DFT results

DFT (PBEsol) run on ThCr2Si2-type BaRh2As2 [I4/mmm] finished: density = 7.838 g/cm³, mean distance to the nearest neighbour = 2.634 Å, lattice constant a = 4.036 Å, lattice constant c = 12.82 Å, mean distance from the Rh site to its 4 nearest neighbours = 2.446 Å [lab value: a = 4.053, c = 12.77 Å (tetragonal ThCr2Si2 type, single crystal X-ray diffraction)]
PET-OMat-S (machine-learned potential) run on Hg2 S1 Se1 [P3m1], (0001) in-plane biaxial strain of -1.5% finished: energy relative to the unstrained cell = 3.046 meV/atom, mean in-plane stress, positive in tension = -1.133 GPa
r2SCAN meta-GGA run on ReMoO6 [Cmmm], +1.5% biaxial strain in the (100) plane, other dimensions held (remark: doubtful) finished: density of states within about 0.4 eV of the Fermi level = 0.219 states/eV per atom
r2SCAN meta-GGA run on P2 Pd3 S8 [P-3m1], (0001) in-plane biaxial strain of -1% finished: hole mass (harmonic mean over directions) = 1.178 m_e
r2SCAN+rVV10 run on infinite-layer CaCuO2 finished: density of states within about 0.2 eV of the Fermi level = 0.178 states/eV per atom, mean Fermi velocity = 6.678 10⁵ m/s
DFT (PBE) run on Pb2ZrHfO6 [Pmm2], +1.6% uniaxial strain along [001] finished: longest distance from O to its first shell of neighbours = 2.110 Å, mean transverse strain = -0.443 %
MACE-MPA-0 (machine-learned potential) run on Mg3 O7 Ti2 [Cmc21] finished: volume = 10.5 Å³ per atom
DFT (PBE) run on Al2 Ga1 Sb3 [P3m1] finished: lattice constant a = 4.406 Å, lattice constant c = 10.77 Å, density = 4.486 g/cm³, mean distance to the nearest neighbour = 2.694 Å, shortest distance from Ga to its first shell of neighbours = 2.690 Å, longest distance from Ga to its first shell of neighbours = 2.696 Å
PBE0 run on Ga1 In1 Sb2 [P3m1] (remark: doubtful: the step to a band edge, which was taken from another method's bands, may not hold here) finished: calculated smallest direct gap = 0.195 eV [lab value: Ga0.5In0.5Sb (alloy, F-43m): band gap 0.43 eV]
SevenNet-0 (machine-learned potential) run on Co2 Mn1 Ni2 Pt2 Ru1 [P4/mmm] (remark: doubtful: it relaxed to a cell whose proportions differ from the given one's by over 8%) finished: volume = 12.6 Å³ per atom
DFT-LDA run on Al1 In5 P6 [Pm] finished: hole mass (harmonic mean over directions) = 0.141 m_e
AM05 run on B2 FeCo [Pm-3m] finished: net magnetic moment = 2.23 μB per atom [lab value: saturation moment per atom 2.42 μB (magnetization)]